Simulation summary

1. CsKCd2P2 (space group P-3m1, no. 164): r2SCAN calculated band gap 0.70 eV
2. K2NiF4-type Rb2ZnF4: HSEsol calculated band gap 6.56 eV
3. Sn3Ge2Si (space group Imm2, no. 44): r2SCANh calculated band gap 0.45 eV
4. Ca4NSbTe (space group Cmcm, no. 63): HSE06 calculated band gap 1.41 eV
5. GaBrI2 (space group P-1, no. 2): HSE06+D3 calculated band gap 3.33 eV
6. B5PAsSb3 (space group R3m, no. 160), +1.5% biaxial strain in the (10-10) plane: B3LYP calculated band gap 1.63 eV
7. YCuOS (space group R-3m, no. 166): HSE06 calculated band gap 2.85 eV
8. Ta3Mo (space group P4/nmm): HSE12+SOC calculated band gap 0.00 eV
9. Ag6N2O6SeS (space group R3): PBE0+SOC calculated band gap 3.08 eV
10. Zr4CN3 (space group P-3m1, no. 164): r2SCAN+SOC calculated band gap 0.00 eV
11. VPtGa (space group P63/mmc): r2SCAN+SOC (remark: not the ground state; doubtful) calculated band gap 0.00 eV
12. In2AlP2As (space group I-4m2, no. 119), +0.8% biaxial strain in the (001) plane: PBEsol+D3(BJ) calculated band gap 0.79 eV
13. Zr2CoRh (space group P4/mmm): HSE06 calculated band gap 0.00 eV
14. Mn (space group R-3m, no. 166): LDA calculated band gap 0.00 eV [experiment: Mn (P4132): band gap 0 eV (a metal, no gap)]
15. PtPd5 (space group P-6m2, no. 187), on the lattice of PtAg5: r2SCAN calculated band gap 0.00 eV
16. Cu3Si (space group Pm-3m, no. 221): HSE06 calculated band gap 0.00 eV
17. Sc2HfNbO (space group P4/mmm, no. 123): HSE06 calculated band gap 0.00 eV
18. WMoRhPt (space group Pmmm, no. 47): GAM calculated band gap 0.00 eV
19. Hf4AlSiC2 (space group P-6m2, no. 187): HISS+SOC calculated band gap 0.00 eV
20. TiPtCu4 (space group F-43m, no. 216): HSE06 calculated band gap 0.00 eV
21. CaLaLiS3 (space group C2/m, no. 12): HSE06 calculated band gap 2.44 eV
22. CdCl3 (space group C2, no. 5): evGW0@r2SCAN calculated band gap 6.25 eV
23. ZnIrF6 (space group R-3, no. 148): HSE06 calculated band gap 2.11 eV
24. Mg2SiO4 (space group Fd-3m, no. 227), +3% biaxial strain in the (110) plane: CAM-B3LYP calculated band gap 9.67 eV [experiment: unstrained Mg2SiO4 (forsterite, Pnma): band gap 7.8 eV]